Computed values

SnCdCu2SeTe3 in Cm, monoclinic, -3% uniaxial strain along [100] by LDA => density of states within about 0.2 eV of the Fermi level 0.068 states/eV per atom
ordered CdBeS0.5Se1.5 in P3m1, trigonal by TASK => calculated band gap 2.50 eV
h-zirconium ruthenium phosphide by AM05 => density of states within about 0.2 eV of the Fermi level 0.629 states/eV per atom
Cu3Pt6WMo2 in Cmmm, orthorhombic by r²SCAN => lattice constant a 3.915 Å, lattice constant b 11.72 Å, lattice constant c 7.482 Å, density 16.80 g/cm³, mean distance to the nearest neighbour 2.686 Å, shortest distance from W to its first shell of neighbours 2.738 Å
Ga2AlAgBa in Imm2, orthorhombic by SevenNet-l3i5 (machine-learned potential) => shear modulus (Hill average) 13.39 GPa, Young's modulus (Hill average) 36.89 GPa, Poisson's ratio (Hill average) 0.378, longitudinal speed of sound in a polycrystal 3.416 km/s, transverse speed of sound in a polycrystal 1.515 km/s, elastic Debye temperature 177.9 K
niobium monosulfide (NbS) in P-6m2, hexagonal, +1.5% biaxial strain in the (0001) plane by SG4 => density of states within about 0.2 eV of the Fermi level 0.610 states/eV per atom, mean Fermi velocity 5.721 10⁵ m/s, energy relative to the unstrained cell 6.485 meV/atom, mean in-plane stress, positive in tension 4.679 GPa
YScGa2N4 in I-4m2 by LDA => hole mass (harmonic mean over directions) 0.524 m_e
In8NiSc2 in P4/mmm, tetragonal by GGA-PBEsol => bulk modulus 73 GPa
KRb2As in P6_3/mmc, hexagonal, -0.5% biaxial strain in the (0001) plane by HSE06 => calculated smallest direct gap 0.610 eV, energy relative to the unstrained cell 0.258 meV/atom, mean in-plane stress, positive in tension -0.160 GPa
gallium(III) arsenide (GaAs) in P6_3/mmc, hexagonal, on the lattice of AlAs by BLYP => bulk modulus 77 GPa [experiment: unstrained GaAs (cubic, F-43m): bulk modulus 75 GPa]
ZnCd5MgTe7 in R3m, rhombohedral, -1% uniaxial strain along [11-20] by r²SCAN => lattice constant a 4.584 Å, lattice constant c 78.90 Å, density 5.399 g/cm³, mean distance to the nearest neighbour 2.784 Å, shortest distance from Te to its first shell of neighbours 2.651 Å, longest distance from Te to its first shell of neighbours 2.838 Å
Fe4Pt3Co in C2/m, monoclinic by GGA-PBEsol => density of states within about 0.2 eV of the Fermi level 0.954 states/eV per atom, spin polarisation near the Fermi level -58.84 %, largest spin moment on one atom 2.805 μB
H4MnBi3NS6 in R3, rhombohedral by PET-OMat-S (machine-learned potential) => bulk modulus 24 GPa
Mo3Co5 in P4/mmm, tetragonal by r²SCAN (remark: not the ground state) => net magnetic moment 0.86 μB per atom
ordered Mg1.5Zn0.5PbS2Se in P1, triclinic by HSE06 => volume 26.5 Å³ per atom
TaNi2ScO6 in R3, rhombohedral by r²SCAN => formation energy -2.52 eV per atom
HgAu2Sc3 in P4/mmm, tetragonal by GGA-PBEsol => lowest optical phonon at the zone centre (negative if imaginary) 49.74 cm⁻¹
ZrCdN2 in I4_1/amd, tetragonal by GGA-PBEsol => lowest optical phonon at the zone centre (negative if imaginary) -56.74 cm⁻¹
HfZr3SnO10 in R3m by HSE06 => calculated band gap 4.43 eV
C6H4BCl3N2Se in C2/m, monoclinic by PET-OMAD-S+D3(BJ) (machine-learned potential) (remark: without LO-TO splitting) => highest zone-center phonon frequency 3146 cm⁻¹
Al5InAs4P2 in P3m1, trigonal, at 2 GPa by r²SCAN => calculated smallest direct gap 2.219 eV
C2H8N4O3 in P2_1/c, monoclinic, at 1 GPa by TASK (remark: doubtful) => mean electron effective mass 4.22 electron masses
CoFeVGe in P4mm, tetragonal by TM => density of states within about 0.2 eV of the Fermi level 0.557 states/eV per atom, mean Fermi velocity 1.906 10⁵ m/s, spin polarisation near the Fermi level 81.73 %, largest spin moment on one atom 0.977 μB
AlB2P2Sb in P3m1 by PET-OMAD-S (machine-learned potential) => shear modulus (Hill average) 61.45 GPa, Young's modulus (Hill average) 154.3 GPa, elastic constant C11 184.2 GPa, elastic constant C12 61.74 GPa, elastic constant C13 55.72 GPa, elastic constant C33 235.5 GPa
CuIrSr2 in R3m, rhombohedral by r²SCAN => formation energy -0.21 eV per atom
V2CaBaO7 in C2, monoclinic by r²SCAN => shear modulus (Hill average) 23.88 GPa, Young's modulus (Hill average) 63.91 GPa, Poisson's ratio (Hill average) 0.338, longitudinal speed of sound in a polycrystal 5.184 km/s, transverse speed of sound in a polycrystal 2.562 km/s
SrHfFe4Ge4 in C2/m by LDA (remark: doubtful: it includes the strain energy of another functional's geometry) => formation energy -0.33 eV per atom
Cs2SiS3 in C2/m, monoclinic, +3% uniaxial strain along [100], other dimensions held by GGA-PBEsol => mean electron effective mass 1.35 electron masses
Cu9Ni in Cm, monoclinic, -2% uniaxial strain along [001] by r²SCAN => lattice constant a 15.55 Å, lattice constant b 2.544 Å, lattice constant c 5.880 Å, density 9.255 g/cm³, mean distance to the nearest neighbour 2.490 Å, shortest distance from Cu to its first shell of neighbours 2.481 Å
Mg2CoPN4 in I-42m by HSE06 => largest spin moment on one atom 2.883 μB
Ga2InNAsP in Pm, monoclinic, Pm order with 67% unlike pairs by GGA-PBEsol => volume 19.3 Å³ per atom
2H delafossite cuprous chromite, +0.75% biaxial strain in the (0001) plane by LDA => largest spin moment on one atom 2.643 μB [experiment: CuCrO2 (R-3m): ordered moment 2.8 μB (for Cr, give or take 0.2, the largest moment of an elliptical helix, at 5 K, by neutron diffraction, on a single crystal)]